Calculated properties

We ran PET-OMAD-S (machine-learned potential) on YAl4N5 (space group #71) (remark: without LO-TO splitting) and found that its ω_max(Γ) is 785 cm⁻¹.

We ran r²SCAN+rVV10 on VWN2Se2 (space group #123) (+3% (001) biaxial strain, out-of-plane dimension fixed) and found that its maximum site-projected spin moment is 1.532 μB.

When Ba2BiNbO6 (space group P4/mmm) (at 4 GPa) is calculated with PBE, the mean atomic volume is 15.7 A^3/atom.

We ran r²SCAN on LiMg2Tl (space group #225) and found that its calculated band gap E_g is 0.00 eV.

When a sheet of SbVTe4 (+3% uniaxial strain in its plane, at right angles to a shortest lattice vector) is calculated with PBE, the in-plane transverse strain is -1.447 %.

When Sm4NiGa6Al6 (space group Im-3m) is calculated with PBE, the formation enthalpy is -0.52 eV atom⁻¹.

We ran PBE on Mn8PdSi2Sb4 (space group #121) and found that its magnetic moment per atom is 1.28 μB/atom.

When In3AlSb3As (space group #47) (under uniaxial strain of +0.8% in the [100] direction) is calculated with PBE, the cell parameter a is 4.081 angstrom, the lattice constant b is 5.887 angstrom, the unit-cell parameter c is 8.824 angstrom, the mass density is 6.356 g/cm^3, the average nearest-neighbor distance is 2.874 angstrom and the smallest first-neighbour distance of aluminum is 2.848 angstrom.

We ran SCAN on YIn2AlO6 (space group #146) (under uniaxial strain of +1.6% in the [0001] direction) and found that its calculated band gap E_g is 2.92 eV.

We ran PBE+D3(BJ) on InGaSSe (space group #6) (under uniaxial strain of -0.75% in the [100] direction) and found that its electron band mass is 0.12 m_0.

We ran HSEsol on BaCaTi2O6 (space group Fm-3m) and found that its calculated min. direct gap is 3.281 eV.

When Hf2ZrNbO8 (space group #25) (under uniaxial strain of +1.2% in the [001] direction) is calculated with MACE-MPA-0 (machine-learned potential), the strain energy per atom is 1.404 meV per atom and the uniaxial stress (tension positive) is 3.246 GPa.

We ran LDA on HfMoS2Te2 (space group #156) (+1.6% (0001) biaxial strain) and found that its near-Fermi-level density of states (DOS, window half-width ≈ 0.2 eV) is 0.386 states/eV per atom.

When Ba2FeNbO6 (space group #38) (+1.6% (001) biaxial strain, out-of-plane dimension fixed) is calculated with PBE, the magnetic moment per atom is 0.43 μB/atom.

We ran HSE06 on In2Ga2Se3Te (space group #156) (+1.5% (0001) biaxial strain, out-of-plane dimension fixed) and found that its calculated band gap E_g is 0.56 eV.

We ran PBEsol on PbBiFeTiO6 (space group #44) (+2% (001) biaxial strain) and found that its magnetic moment per atom is 0.50 μB/atom.

When WTaGeSi3 (space group P4mm) is calculated with PET-OMat-S (machine-learned potential), the mean atomic volume is 14.6 A^3/atom.

We ran r²SCAN+SOC on HfTi4N5 (space group #166) (remark: doubtful: it includes the strain energy of another functional's geometry) and found that its formation enthalpy is -1.91 eV atom⁻¹.

We ran LDA on AlN (space group #225) and found that its compression modulus is 267 GPa. As measured, AlN (Fm-3m) has a bulk modulus of 221 GPa (rocksalt).

We ran PET-MAD-S 1.6 (machine-learned potential) on Ti8CN3 (space group #21) (+3.6% (001) biaxial strain, out-of-plane dimension fixed) and found that its strain energy per atom is 39.33 meV per atom and its mean in-plane normal stress in the tension-positive convention is 12.83 GPa.

We ran PBE on GeSi2N4 (space group #9) (under uniaxial strain of -0.5% in the [010] direction) and found that its electron band mass is 0.44 m_0.

When LiBiO3 (space group #167) (P = 8 GPa) is calculated with SevenNet-0 (machine-learned potential), the mean atomic volume is 11.8 A^3/atom.

When In3GaAl2Sb6 (space group #115) (-1% (001) biaxial strain) is calculated with PBEsol, the calculated min. direct gap is 0.216 eV.

We ran PBEsol on YScTa2O8 (space group P2) (+0.75% biaxial strain in the (010) plane) and found that its mean atomic volume is 12.1 A^3/atom.

When CO2 (space group #180) is calculated with PBE, the mean atomic volume is 8.3 A^3/atom. As measured, CO2 (Pa-3) has a volume of 14.82 Å³/atom (150 K, diffraction).

We ran PBE on bcc Mo and found that its mass density is 10.12 g/cm^3, its average nearest-neighbor distance is 2.734 angstrom, its cell parameter a is 3.157 angstrom and its average of the 8 shortest interatomic distances from the Mo site is 2.734 angstrom. As measured, it has a density of 10.2 g/cm³ (bc cubic, 293 K) and a = 3.14 Å (bcc, 293 K).

When InGaSc2N4 (space group #111) is calculated with SevenNet-l3i5+D3(BJ) (machine-learned potential), the Voigt–Reuss–Hill shear modulus is 47.81 GPa, the isotropic Young's modulus in the Voigt–Reuss–Hill (VRH) scheme is 129.3 GPa, the c11 is 183.4 GPa, the c12 is 129.8 GPa, the c13 is 125.5 GPa and the c33 is 185.2 GPa.

When Pb2TiSnO6 (space group #107) (-1.5% (001) biaxial strain) is calculated with PBEsol, the mean atomic volume is 12.8 A^3/atom.

We ran PBEsol on B3 BeS and found that its mean atomic volume is 14.2 A^3/atom.

We ran PBEsol on CoNi2Si6 (space group #71) (+1.5% (001) biaxial strain) and found that its near-Fermi-level density of states (DOS, window half-width ≈ 0.2 eV) is 0.161 states/eV per atom, its strain energy per atom is 5.812 meV per atom and its mean in-plane normal stress in the tension-positive convention is 4.838 GPa.

We ran HSEsol on zinc-blende ScN and found that its calculated min. direct gap is 3.605 eV. In experiments on ScN (rock-salt, Fm-3m), the smallest direct gap is 2.1 eV.

We ran MS2 on Sn2Si3Ge5 (space group #119) and found that its formation enthalpy is 0.09 eV atom⁻¹.